Q: What does DFT-PBEsol give for RuIr(11-20) (R-3m) (5.4 Å film)?
A: The work function φ is 4.89 eV.

Q: What does PET-MAD-S 1.6 (machine-learned potential) give for TaNbRu2 (P4/mmm)?
A: The atomic volume is 15.9 Å³ per atom.

Q: What does HSE06@PBE give for a thin (111)-oriented layer of CdF2 (about 10 Å thick, with Br for the outermost F)?
A: The calculated direct band gap is 3.115 eV.

Task: estimate the rev-vdW-DF2 result for a nanosheet of ordered W0.25Mo0.75O3 (Amm2) (2 layers) (remark: doubtful).
Answer: work function φ 8.18 eV

Q: What does DFT-PBE give for pyrite PdSe2(100) (6.2 Å film)?
A: The work function φ is 4.99 eV.
In experiments on PdSe2 (puckered pentagonal layered, Pbca), the work function is 4.88 eV (film, 20 layers, Kelvin probe force microscopy).

Q: What does DFT-PBEsol give for Mg2Si2AsP3 (C2) (remark: doubtful)?
A: The mean electronic dielectric constant ε∞ is 9.238 and the zero-frequency electronic refractive index (directional average) is 3.039.

Q: What does DFT-PBE give for Sn2GePb(11-20) (P3m1) (4.6 Å film)?
A: The ionization potential is 4.28 eV.

Task: estimate the DFT-PBEsol result for InAlS3(11-20) (R3c) (12.6 Å film).
Answer: calculated direct band gap 1.038 eV

Q: What does DFT-PBE give for ordered Al0.75Ga0.25As (Pm-3m)?
A: The atomic volume is 18.9 Å³ per atom.

Task: estimate the DFT-PBE result for a neutral Ti vacancy in MnTiO3 (R3c) (40-atom cell) (remark: doubtful: the moment doesn't fit the electron count, so bands are partly filled on this k-mesh).
Answer: total spin moment per cell 1.835 μ_B and largest atomic spin magnetic moment 4.269 μ_B

Task: estimate the DFT-PBE result for a thin (111)-oriented layer of LiCd (about 8 Å thick).
Answer: work function φ 3.96 eV

Q: What does BLYP give for GeSi3O8 (C2)?
A: The orientationally averaged effective hole mass (harmonic average) is 2.449 m₀.

Q: What does MACE-MPA-0 (machine-learned potential) give for TiCr2Mo3N6 (P-31m)?
A: The E_form is -0.65 eV per atom.

Task: estimate the revPBE result for TiNbSiGe(010) (Cm) (3.6 Å film).
Answer: density of electronic states g(E) within roughly 0.2 eV on either side of the Fermi level 0.875 states/eV per atom

Q: What does DFT-PBEsol give for a P-on-O substitution (P_O) in tetragonal ZrO2 (1 in 16)?
A: The energy of substitution is 8.43 eV.

Task: estimate the DFT-r2SCAN result for a neutral Be-on-Si antisite defect (Be_Si) in Be4NiSi (F-43m) (24-atom cell) (remark: doubtful: the average over energy may be far from the value at the Fermi level itself, and can even change the other way).
Answer: density of electronic states g(E) within roughly 0.4 eV on either side of the Fermi level 0.216 states/eV per atom

Q: What does RPBE give for a Zr-on-Hf substitution (Zr_Hf) (site 1 of 2) in Hf3VN4 (R-3m) (16.7% Zr)?
A: The density of electronic states g(E) within roughly 0.4 eV on either side of the Fermi level is 0.453 states/eV per atom.

Q: What does DFT-PBE give for an Al-on-Zn substitution (Al_Zn) in ZnSiO3 (Imm2) (16.7% Al) (remark: doubtful: the moment doesn't fit the electron count, so bands are partly filled on this k-mesh)?
A: The total spin moment per cell is 0.843 μ_B and the largest atomic spin magnetic moment is 0.143 μ_B.

Task: estimate the r2SCAN+D3(BJ) result for a sheet of 24H-CdI2 (P3m1) (3 layers).
Answer: me* 0.49 m₀

Task: estimate the mBJ result for a vanadium-on-Ti substitution in TiPN3 (Amm2) (1 in 6).
Answer: total spin moment per cell 1 μ_B and largest atomic spin magnetic moment 0.809 μ_B

Task: estimate the PET-MAD-S 1.6+D3(BJ) (machine-learned potential) result for a nanosheet of rhombohedral MoS2 (5 layers).
Answer: cleavage energy 0.53 J/m²

Q: What does LAK give for a neutral Al-site vacancy (V_Al) (site 3 of 3) in ScAl3O6 (R3) (40-atom cell)?
A: The total spin moment per cell is 3 μ_B and the largest atomic spin magnetic moment is 0.454 μ_B.

Task: estimate the r2SCAN+rVV10 result for a neutral Cl-site vacancy (V_Cl) (site 2 of 2) in AlCl3 (C2/m) (under +2.4% of biaxial strain in the (001) plane, 32-atom cell, Cl-rich) (remark: doubtful: it includes the strain energy of another functional's geometry).
Answer: energy of formation 4.50 eV

Q: What does DFT-r2SCAN give for Nb?
A: The density of electronic states g(E) within roughly 0.4 eV on either side of the Fermi level is 1.355 states/eV per atom.